Calculated properties

Within DFT (r2SCAN), Ga2Ru3Mo3 in R3m, #160 is found to have a formation energy of -0.2 eV per atom. Mg2GaBiO6 in R3 was studied in DFT (r2SCAN), where its B_0 equals 165 GPa. CCl3F3Sn in C2/m, #12 was studied in r2SCAN+D3(BJ), where its cell volume per atom equals 24 Å3/atom. AuS in P21/c, #14 was studied in DFT (r2SCAN), where its cell volume per atom equals 21 Å3/atom. Within r2SCAN+rVV10, Pb3SeTe2 in P-3m1, #164 is found to have a ρ_calc of 8.152 g/cm³, an avg. NN distance r_NN of 3.167 Å, a lattice parameter a of 4.513 Å, a c-axis length of 11.04 Å and an average Pb-site bond length (first coordination sphere) of 3.181 Å. Zn2Ag2Sr3Sb4 in P-3m1, #164 was studied in DFT (PBEsol), where its ρ_calc equals 6.079 g/cm³, its avg. NN distance r_NN equals 2.896 Å, its lattice parameter a equals 4.648 Å, its c-axis length equals 16.01 Å and its mean distance between the silver site and the 3 closest atoms equals 2.685 Å. FeI3 in R-3 was studied in r2SCAN+rVV10, where its net magnetic moment μ equals 1.2 μ_B/atom. Al5AgNi2Co2 in P2/m, #10 (using the Co2Ni2CuAl5 cell parameters) was studied in DFT (r2SCAN) (remark: doubtful), where its degree of spin polarisation around E_F equals -14.56 %. Within DFT (PBEsol), AgCdGaTe2Se in Cc (remark: doubtful: the gap is so narrow that the bands may be crossed or inverted) is found to have a calculated lowest direct bandgap of 0.112 eV. Within DFT (PBEsol), Al2MnGeO6 in R3, #146 is found to have a net magnetic moment μ of 0.5 μ_B/atom. Nb5CN4 in R-3m, #166 (pressure: 15 GPa) was studied in hybrid DFT (HSE06), where its calculated E_gap equals 0.0 eV. VCs3O4 in Imm2, #44 (using the Cs3TaO4 cell parameters) was studied in hybrid DFT (HSE06), where its calculated E_gap equals 4.5 eV. KCsTeSe in P3m1, #156 was studied in rSCAN, where its conduction-band effective mass equals 0.36 m₀. Within PET-OMat-S (machine-learned potential), Ca4NiCu3 in Pmm2 is found to have a B_0 of 39 GPa. Al2Zr2Sc4SiC in I4/mmm, #139 (uniaxial strain ε = -2.4% along [100]) was studied in MGGAC, where its electronic density of states near the Fermi level (within about 0.2 eV) equals 0.430 states/eV per atom. CrAsS4 in C2/m, #12 (initial structure: C2/m, variant 2) was studied in hybrid DFT (HSE06) (remark: doubtful: it includes the strain energy of another functional's geometry), where its energy per atom referenced to form 1 in space group C2/m equals 60.41 meV atom⁻¹. LuTaN2O in P21/c was studied in MACE-MPA-0 (machine-learned potential), where its B_0 equals 180 GPa. Within hybrid DFT (HSE06), Ni2Hf2SiGe3 in Amm2, #38 is found to have an electronic density of states near the Fermi level (within about 0.2 eV) of 0.184 states/eV per atom. Pb4Sr2O4BrCl3 in P1, #1 ((001)-plane biaxial strain: -2%) was studied in r2SCANh, where its calculated E_gap equals 3.2 eV. Within DFT (r2SCAN), AlCdCuSe3 in Cm, #8 is found to have a formation energy of -0.7 eV per atom. Within r2SCAN+SOC, Sn4CuAuPd4 in Pm, #6 (+3.6% [010] uniaxial strain, lateral dimensions fixed) is found to have an electronic density of states near the Fermi level (within about 0.2 eV) of 0.339 states/eV per atom. Within LDA (VWN), B2 AuTi in Pm-3m, #221 (remark: doubtful) is found to have a net magnetic moment μ of 0.1 μ_B/atom. UFe4Si4 in I4/m (+3.6% biaxial strain in the (001) plane) was studied in hybrid DFT (HSE06) (remark: not the ground state), where its electronic density of states near the Fermi level (within about 0.2 eV) equals 0.250 states/eV per atom, its degree of spin polarisation around E_F equals -19.41 % and its maximum local spin moment equals 2.502 Bohr magnetons. NiIn2Co5 in R3m, #160 was studied in DFT (r2SCAN), where its net magnetic moment μ equals 1.2 μ_B/atom. ZnPbSTe in I-4m2, #119 was studied in DFT (PBEsol), where its cell volume per atom equals 25 Å3/atom. Within DFT (r2SCAN), MnFe3Pd3Ni in Pmm2 (+0.8% biaxial strain in the (001) plane) (remark: doubtful: the average over energy may be far from the value at the Fermi level itself, and can even change the other way) is found to have an electronic density of states near the Fermi level (within about 0.2 eV) of 0.601 states/eV per atom. alpha-nitrogen (N) (+2.25% [001]/[110] shear strain) was studied in rev-vdW-DF2, where its conduction-band effective mass equals 1.76 m₀. Within BEEF-vdW, AlHf7C2N2 in Pmm2, #25 (pressure: 12 GPa) is found to have an electronic density of states near the Fermi level (within about 0.4 eV) of 0.477 states/eV per atom. In the lab, unstrained Ta2O5 (Amm2) shows a band gap of 4.0 eV (powder, diffuse reflectance). Within GW (G0W0@r2SCAN), B-Ta2O5 in C2/c, #15 ((001)-plane biaxial strain: +1.5%) is found to have a calculated lowest direct bandgap of 4.714 eV. As measured, SnSe2 (P-3m1) has a band gap of 1.05 eV (approximate value). Within rev-vdW-DF2, SnSe2 in R-3m, #166 is found to have a calculated E_gap of 0.3 eV. Within PET-OMat-S (machine-learned potential), ReNiS4 in Cmmm, #65 is found to have a formation energy of -0.1 eV per atom. Al2CoGe2 in C2/m, #12 was studied in DFT (r2SCAN), where its cell volume per atom equals 15 Å3/atom.